According to r2SCAN, La2Mg4RuIr (Amm2) has an elastic shear modulus of 21.5 GPa, an elastic modulus (E) of 57.2 GPa, a ν of 0.33, a ρ_calc of 6.00 g/cm³, a K of 55.7 GPa and a universal anisotropic index of 2.2.

According to r2SCAN, Hf6CN5 (C2/m, no. 12) has an elastic shear modulus of 177 GPa, an elastic modulus (E) of 436 GPa, a ν of 0.23, a ρ_calc of 13.6 g/cm³, a K of 273 GPa and a universal anisotropic index of 0.23.

At the r2SCAN+U level, Rb2Mn3O4 (C2/c, no. 15) shows an elastic shear modulus of 25.0 GPa, an elastic modulus (E) of 64.5 GPa, a ν of 0.29, a ρ_calc of 4.47 g/cm³, a K of 51.1 GPa and a universal anisotropic index of 0.31.

According to r2SCAN, Ti2Ni2SnSb (R3m, no. 160) has an elastic shear modulus of 73.5 GPa, an elastic modulus (E) of 187 GPa, a ν of 0.27, a ρ_calc of 7.31 g/cm³, a K of 138 GPa and a universal anisotropic index of 0.00.

At the r2SCAN level, YZr5N6 (C2/m) shows an elastic shear modulus of 155 GPa, an elastic modulus (E) of 385 GPa, a ν of 0.24, a ρ_calc of 7.02 g/cm³, a K of 246 GPa and a universal anisotropic index of 0.23.

At the r2SCAN level, LaMg4Ag (P-62m, no. 189) shows an elastic shear modulus of 20.0 GPa, an elastic modulus (E) of 52.4 GPa, a ν of 0.31, a ρ_calc of 3.90 g/cm³, a K of 45.5 GPa and a universal anisotropic index of 1.6.

At the r2SCAN level, Sc4Ag2AuIn (R-3m) shows an elastic shear modulus of 34.5 GPa, an elastic modulus (E) of 92.0 GPa, a ν of 0.33, a ρ_calc of 7.21 g/cm³, a K of 91.5 GPa and a universal anisotropic index of 1.4.

According to r2SCAN, Zr4IrCu3 (R-3m, no. 166) has an elastic shear modulus of 38.4 GPa, an elastic modulus (E) of 106 GPa, a ν of 0.37, a ρ_calc of 8.89 g/cm³, a K of 140 GPa and a universal anisotropic index of 0.54.

At the r2SCAN level, Ba2SrGa2O6 (I4/mmm, no. 139) shows an elastic shear modulus of 54.1 GPa, an elastic modulus (E) of 140 GPa, a ν of 0.29, a ρ_calc of 6.14 g/cm³, a K of 111 GPa and a universal anisotropic index of 1.6.

At the r2SCAN level, Sr2Rh5Ge4 (Fmmm, no. 69) shows an elastic shear modulus of 53.9 GPa, an elastic modulus (E) of 140 GPa, a ν of 0.30, a ρ_calc of 7.83 g/cm³, a K of 111 GPa and a universal anisotropic index of 0.41.

According to r2SCAN, Ta2Cr3Cu (P63/mmc, no. 194) has an elastic shear modulus of 82.0 GPa, an elastic modulus (E) of 216 GPa, a ν of 0.31, a ρ_calc of 11.8 g/cm³, a K of 190 GPa and a universal anisotropic index of 0.23.

According to r2SCAN, Ti2CoCu (P4/mmm) has an elastic shear modulus of 67.6 GPa, an elastic modulus (E) of 176 GPa, a ν of 0.30, a ρ_calc of 6.52 g/cm³, a K of 150 GPa and a universal anisotropic index of 0.49.

At the r2SCAN level, Ca2GaGe (Amm2) shows an elastic shear modulus of 38.0 GPa, an elastic modulus (E) of 90.0 GPa, a ν of 0.18, a ρ_calc of 3.64 g/cm³, a K of 47.2 GPa and a universal anisotropic index of 0.14.

According to r2SCAN, SrAu4Sb (F-43m, no. 216) has an elastic shear modulus of 20.0 GPa, an elastic modulus (E) of 56.0 GPa, a ν of 0.40, a ρ_calc of 12.7 g/cm³, a K of 95.2 GPa and a universal anisotropic index of 0.01.

At the r2SCAN level, LaCuAsF (P4/nmm, no. 129) shows an elastic shear modulus of 53.5 GPa, an elastic modulus (E) of 137 GPa, a ν of 0.28, a ρ_calc of 7.06 g/cm³, a K of 102 GPa and a universal anisotropic index of 0.36.

At the r2SCAN+rVV10 level, SrAgBiS3 (P21/m, no. 11) shows an elastic shear modulus of 25.9 GPa, an elastic modulus (E) of 66.7 GPa, a ν of 0.29, a ρ_calc of 5.69 g/cm³, a K of 50.9 GPa and a universal anisotropic index of 0.73.

At the r2SCAN level, Sc4Ni2PdZn (R-3m, no. 166) shows an elastic shear modulus of 34.6 GPa, an elastic modulus (E) of 93.8 GPa, a ν of 0.36, a ρ_calc of 5.77 g/cm³, a K of 108 GPa and a universal anisotropic index of 0.39.

According to r2SCAN+rVV10, Sn6Se5S (C2/m, no. 12) has an elastic shear modulus of 32.3 GPa, an elastic modulus (E) of 81.3 GPa, a ν of 0.26, a ρ_calc of 5.98 g/cm³, a K of 55.9 GPa and a universal anisotropic index of 2.2.

At the r2SCAN level, TiNbAs2 (P-3m1, no. 164) shows an elastic shear modulus of 72.9 GPa, an elastic modulus (E) of 185 GPa, a ν of 0.27, a ρ_calc of 6.79 g/cm³, a K of 133 GPa and a universal anisotropic index of 2.1.

According to r2SCAN, La2HfZrP4 (P2/m, no. 10) has an elastic shear modulus of 65.4 GPa, an elastic modulus (E) of 163 GPa, a ν of 0.25, a ρ_calc of 6.26 g/cm³, a K of 106 GPa and a universal anisotropic index of 0.95.

At the r2SCAN level, La2SnSi2 (P4/mbm, no. 127) shows an elastic shear modulus of 29.0 GPa, an elastic modulus (E) of 75.8 GPa, a ν of 0.31, a ρ_calc of 5.86 g/cm³, a K of 64.4 GPa and a universal anisotropic index of 1.3.

At the r2SCAN level, SrCoSn3 (I4mm) shows an elastic shear modulus of 28.9 GPa, an elastic modulus (E) of 76.0 GPa, a ν of 0.31, a ρ_calc of 6.89 g/cm³, a K of 67.5 GPa and a universal anisotropic index of 0.13.

At the r2SCAN level, YNbCo4B4 (P4/mmm, no. 123) shows an elastic shear modulus of 143 GPa, an elastic modulus (E) of 346 GPa, a ν of 0.21, a ρ_calc of 7.21 g/cm³, a K of 196 GPa and a universal anisotropic index of 0.26.

According to r2SCAN, Ti2BiSb3 (Fmm2, no. 42) has an elastic shear modulus of 49.4 GPa, an elastic modulus (E) of 125 GPa, a ν of 0.27, a ρ_calc of 8.31 g/cm³, a K of 89.9 GPa and a universal anisotropic index of 0.42.

According to r2SCAN, BaMn2O4(O2)2 (Fddd, no. 70) has an elastic shear modulus of 28.3 GPa, an elastic modulus (E) of 72.5 GPa, a ν of 0.28, a ρ_calc of 4.22 g/cm³, a K of 38.6 GPa and a universal anisotropic index of 4.1. Experiment gives it a density of 3.77 g/cm³ (single crystal, specific gravity).

According to r2SCAN, TaVP (Pnma, no. 62) has an elastic shear modulus of 127 GPa, an elastic modulus (E) of 323 GPa, a ν of 0.28, a ρ_calc of 10.6 g/cm³, a K of 241 GPa and a universal anisotropic index of 0.40.

According to r2SCAN, Y6PdAg5 (Cmmm, no. 65) has an elastic shear modulus of 29.7 GPa, an elastic modulus (E) of 78.9 GPa, a ν of 0.33, a ρ_calc of 6.98 g/cm³, a K of 75.9 GPa and a universal anisotropic index of 0.06.

According to r2SCAN, Sc6CuAl5 (Cmmm, no. 65) has an elastic shear modulus of 42.7 GPa, an elastic modulus (E) of 109 GPa, a ν of 0.28, a ρ_calc of 3.42 g/cm³, a K of 83.7 GPa and a universal anisotropic index of 6.3.

According to r2SCAN, γ-phosphorus(V) nitride (Imm2, no. 44) has an elastic shear modulus of 129 GPa, an elastic modulus (E) of 299 GPa, a ν of 0.16, a ρ_calc of 3.61 g/cm³, a K of 122 GPa and a universal anisotropic index of 2.1. Measurements on it find a density of 3.65 g/cm³ (γ) and a bulk modulus of 116 GPa (powder, synchrotron XRD in a diamond anvil cell to 32.6 GPa).

According to r2SCAN, TiNb2As (I-4, no. 82) has an elastic shear modulus of 60.2 GPa, an elastic modulus (E) of 162 GPa, a ν of 0.35, a ρ_calc of 7.53 g/cm³, a K of 175 GPa and a universal anisotropic index of 1.0.

According to r2SCAN+rVV10, YInSeS (P-6m2, no. 187) has an elastic shear modulus of 25.0 GPa, an elastic modulus (E) of 63.3 GPa, a ν of 0.27, a ρ_calc of 4.92 g/cm³, a K of 45.5 GPa and a universal anisotropic index of 0.04.

At the r2SCAN level, Y3Ag3Zn8 (Immm) shows an elastic shear modulus of 36.3 GPa, an elastic modulus (E) of 95.5 GPa, a ν of 0.32, a ρ_calc of 7.25 g/cm³, a K of 86.8 GPa and a universal anisotropic index of 0.59.